Simulation summary

Formula; Space group; System; Method; Remark; Result; observed
intermetallic YAl₂Ga₆; P6/mmm; -; r²SCAN; doubtful; "unit cell dimension a 7.816 Å; lattice constant c 3.110 Å"; -
hexagonal CsVCl3; P63/mmc; -; HLE17; -; largest on-site spin moment 2.788 μB; ordered moment = 1.97 μB (CsNiCl3 type, for V)
titanium vanadium platinum sulfide TiVPtS₆; Cm; -1% (010) biaxial strain; BEEF-vdW; -; mean atomic volume 20 Å^3/atom; -
Zn₂CdMg₄STe₆; Cm; -; PBEsol; -; mean atomic volume 30 Å^3/atom; -
intermetallic MoIr₅; Cmmm; -; r²SCAN; -; density of states N(E) averaged over approximately E_F ± 0.2 eV 0.671 states/eV per atom; -
Pb₇S₃Se₃Te; R3m; -; SevenNet-0 (machine-learned potential); -; "C44 33.22 GPa; ν_VRH 0.299; speed of sound (longitudinal, polycrystalline) 3.048 km/s; polycrystalline transverse sound velocity 1.632 km/s; elastic Debye temperature θ_D 175.7 K"; -
BaYCu2Ga2; P-3m1; +2.4% uniaxial strain along [1-100]; HSE06; -; computed E_g 0.0 eV; -
Ca₂BiPO₆; Cmc2₁; -; HSE06; -; electron band mass 0.92 m_0; -
intermetallic CsNaInBi; R3m; -; PBEsol; -; elastic Debye temperature θ_D 108.9 K; -
intermetallic Ti₄NiAg; P4/mmm; +2% biaxial strain parallel to (110), zero out-of-plane strain; HSEsol; -; computed E_g 0.0 eV; -
Li2MgHgN2; R3m; -; PET-OMat-S (machine-learned potential); -; bulk modulus K 84 GPa; -
kesterite Cu2ZnSnSe4; I-4; +1.5% shear strain between [100] and [001]; PET-OMat-S (machine-learned potential); -; "elastic strain energy 0.565 meV atom⁻¹; tangential stress 0.500 GPa"; -
Ag2CuGa2; C2/m; -; PBEsol; -; formation energy per atom 0.0 eV per atom; -
intermetallic AuAgGa₂; Cmcm; -; PET-OMat-S (machine-learned potential); -; mean atomic volume 18 Å^3/atom; -
strontium calcium ruthenium oxide SrCaRu₂O₆; P4/mmm; cell parameters taken from SrCaSn₂O₆; r²SCAN; -; "density of states N(E) averaged over approximately E_F ± 0.2 eV 0.262 states/eV per atom; spin polarization around the Fermi energy -55.09 %; largest on-site spin moment 1.614 μB"; -
intermetallic Co₃Ni₂Cu; P4mm; -; PBEsol; -; formation energy per atom 0.1 eV per atom; -
MgScSn6; P4/mmm; -; PET-OMat-S (machine-learned potential); -; "Hill shear modulus 15.04 GPa; polycrystalline Young's modulus (Hill) 41.38 GPa; C11 77.38 GPa; C12 41.10 GPa; C13 50.11 GPa; C33 63.35 GPa"; -
tungsten boride W₂B; I4/mcm; uniaxial strain ε = -0.75% along [001]; HSE06; -; mean atomic volume 12 Å^3/atom; unstrained W2B (I4/mcm): volume = 12.26 Å³/atom (diffraction)
calcium ruthenium oxide CaRuO₄; I4₁/amd; -; r²SCAN; -; total magnetic moment per atom 0.0 μB/atom; -
intermetallic Co₅CuTi₆; Cmmm; -2% (100) biaxial strain; MACE-MPA-0 (machine-learned potential); -; mean atomic volume 13 Å^3/atom; -
BePb₅S₄Te₂; P3m1; -; HSE06; -; computed direct gap E_g,dir 1.608 eV; -
A15 Cr₃Ir; -; +3% (001) biaxial strain; mBEEF; -; mean atomic volume 12 Å^3/atom; unstrained Cr3Ir (Pm-3n): volume = 12.85 Å³/atom (diffraction)
LuTlSe2; R-3m; -; r²SCAN; -; "C33 76.96 GPa; C44 27.54 GPa; ν_VRH 0.251; speed of sound (longitudinal, polycrystalline) 3.166 km/s; polycrystalline transverse sound velocity 1.827 km/s; elastic Debye temperature θ_D 198.7 K"; -
SiGe₄C₃; I4̄2m; +1.5% (100) biaxial strain; r²SCAN; -; "elastic strain energy 5.459 meV atom⁻¹; average in-plane stress (tensile positive) 4.137 GPa"; -